We ran PET-MAD-S 1.6 (machine-learned potential) on Zn3CdTe4 (space group P3m1) and found that its volume per atom is 30.1 A^3/atom.
We ran PBE on ferroelectric orthorhombic hafnia and found that its static relative permittivity is 23.3. In the lab, HfO2 (orthorhombic ferroelectric, Pca21) shows a static permittivity of 30 (approximate value, polycrystalline film).
We ran PBE on NiFe7 (space group Im-3m) (under uniaxial strain of +3% in the [110] direction, other dimensions fixed) and found that its mean density of states in a window of roughly ±0.2 eV centred on EF is 0.889 states/eV per atom, its degree of spin polarisation around EF is -33.02 %, its largest single-site spin moment (m_max) is 2.624 μ_B, its energy difference ΔE with respect to the unstrained lattice is 7.392 meV per atom and its stress along the uniaxial loading direction (positive for tension) is 7.294 GPa.
When Si2GeN4 (space group P21/m) (uniaxial [010] strain of +1%) is calculated with PBE (remark: doubtful), the CBM effective mass is 0.44 m_0.
When LuTaO4 (space group P2/c) is calculated with SevenNet-0 (machine-learned potential), the formation energy from the elements is -3.34 eV/atom.
When Ti2Zr3O10 (space group I4/mmm) (under an applied pressure of 1.5 GPa) is calculated with PBE (remark: doubtful), the hole conductivity effective mass (directional harmonic mean) is 0.651 m_0.
We ran vdW-DF-C09 on YCl3 (yttrium chloride) (space group P63/m) (under an applied pressure of 2 GPa) and found that its calculated VBM–CBM gap is 4.00 eV.
We ran r2SCAN+D3(BJ)-ATM+SOC on ilmenite-type magnesium metastannate (under an applied pressure of 5 GPa) and found that its calculated VBM–CBM gap is 3.76 eV. As measured, MgSnO3 (phase not stated) has an optical gap of 3.38 eV (film, direct allowed, spray-deposited from 1:1 Mg:Sn solution, annealed at 500 C, Tauc plot).
When rhombohedral aluminum carbide ((0001) in-plane biaxial strain of +3%) is calculated with PBEsol, the static relative permittivity is 19.8.
When α-cristobalite SiO2 (space group P41212) is calculated with Vashishta (force field), the VRH shear modulus G is 25.36 GPa, the E_Hill is 55.84 GPa, the E − E(P3221) is 1.17 meV per atom, the Poisson's ratio (Hill) is 0.101, the polycrystalline longitudinal sound velocity is 4.824 km/s and the polycrystalline transverse sound velocity is 3.214 km/s. In experiments on SiO2 (P41212), the shear modulus is 39.1 GPa (low cristobalite), the Young's modulus is 65 GPa (low cristobalite, 296 K) and the Poisson's ratio is -0.16 (α-cristobalite, average over directions). In experiments on SiO2 (P3121), the longitudinal speed of sound is 6.048 km/s (295 K, Voigt-Reuss-Hill average of measured elastic constants). In experiments on SiO2 (amorphous), the transverse speed of sound is 3.75 km/s (approximate).
We ran PBEsol on HfTi2CN2 (space group Immm) and found that its mean density of states in a window of roughly ±0.4 eV centred on EF is 0.322 states/eV per atom and its relative energy vs. Imm2 ordering is 3.373 meV per atom.
We ran TASK on MnNaAs (space group P4/nmm) and found that its hole conductivity effective mass (directional harmonic mean) is 0.462 m_0 and its largest single-site spin moment (m_max) is 4.016 μ_B. Experiment gives it an ordered moment of 4.01 μB (powder, for Mn, 14 K, neutron diffraction).
When TaHfGeO6 (space group Imm2) (under an applied pressure of 10 GPa) is calculated with PET-OMat-S (machine-learned potential), the volume per atom is 10.1 A^3/atom.
We ran r²SCAN on face-centered cubic platinum and found that its volume per atom is 15.3 A^3/atom. Experimentally, Pt (Fm-3m) has a volume of 15.09 Å³/atom (diffraction).
We ran r2SCAN+D3(BJ) on Mg2ZnCl6 (space group C2/m) (-2% biaxial strain in the (001) plane) and found that its calculated smallest direct gap is 5.690 eV.
When MnP-type ZrTe (space group Pnma) (+1% uniaxial strain along [100]) is calculated with PBE, the volume per atom is 24.6 A^3/atom. When unstrained ZrTe (Pnma) is measured, the volume is 24.20 Å³/atom (293 K, diffraction).